DFT results

- RuGa2 (Fddd): r²SCAN+rVV10 formation enthalpy -0.46 eV per atom; vs experiment: formation enthalpy = -123 kJ/mol, or -0.4249 eV/atom (powder, high-temperature direct synthesis calorimetry)